Compound; Symmetry; System; Method; Remark; Result; measured
WAlO4; C2/m; -; PET-OMat-S+D3(BJ) (machine-learned potential); doubtful; V/N 10.4 Å3/atom; volume 9.78 Å³/atom (diffraction)
β-O3W; Pbcn, No. 60; external pressure of 12 GPa; DFT-r2SCAN; -; frequency of the lowest Γ-point optical mode (negative values denote imaginary frequencies) -119.3 cm-1; -
GeSi; R-3m, No. 166; +3% biaxial strain parallel to (11-20); DFT-PBEsol; -; V/N 22.4 Å3/atom; -
Hf2Sn; I4/mmm, No. 139; -; r2SCAN+rVV10; -; "density of states N(E) averaged over approximately EF ± 0.2 eV 0.451 states/eV per atom; mean carrier speed at the Fermi energy 3.528 10⁵ m/s"; -
RbMgCl3; Pm-3m; -0.5% biaxial strain in the (110) plane; r2SCAN+D4; -; V/N 24.6 Å3/atom; unstrained RbMgCl3 (P63/mmc): volume 25.54 Å³/atom (diffraction)
BiIn4NP2; P3m1, No. 156; -; DFT-PBEsol; -; "C44 11.76 GPa; νH 0.370; longitudinal acoustic velocity (polycrystalline average) 3.664 km/s; shear sound speed (polycrystalline) 1.662 km/s; Debye temperature derived from elastic moduli 190.2 K"; -
CdTe3Zn2; Cmc21, No. 36; -; DFT-r2SCAN; -; electron effective mass 0.11 mₑ; -
HfMoC; Fmmm; -; DFT-PBEsol; -; bulk resistivity at room temperature 42.2 μΩ·cm; -
AgBi2Ni; P-3m1, No. 164; -; DFT-r2SCAN; -; V/N 22.6 Å3/atom; -
Li2SrSe2; P-3m1; -; r2SCAN+rVV10; -; V/N 22.9 Å3/atom; -
CdZn2SSe2; Cm; -; AM05; doubtful: it includes the strain energy of another functional's geometry; ΔHf -0.64 eV/atom; -
TeZn; P63mc, No. 186; external pressure of 2 GPa; DFT-r2SCAN; -; calculated minimum vertical band gap 1.990 eV; TeZn (cubic, F-43m) at ambient pressure: band gap 2.2 eV (298 K)
InAl3Sb4; Pmm2; -1.6% uniaxial strain along [100]; DFT-PBEsol; -; "E(ε) − E(0) 1.798 meV/atom; longitudinal stress in uniaxial tension (+) or compression (−) -1.191 GPa"; -
Sc2O2Te; P-3m1; -; DFT-HSE06; doubtful: it includes the strain energy of another functional's geometry; ΔHf -2.90 eV/atom; -
TiAl3-type Pt3V; -; uniaxially strained by -0.75% along [110]; DFT-HSE06; -; frequency of the lowest Γ-point optical mode (negative values denote imaginary frequencies) 89.10 cm-1; -
AsGaInN; Pmn21, No. 31; -; DFT-r2SCAN; -; frequency of the lowest Γ-point optical mode (negative values denote imaginary frequencies) 62.01 cm-1; -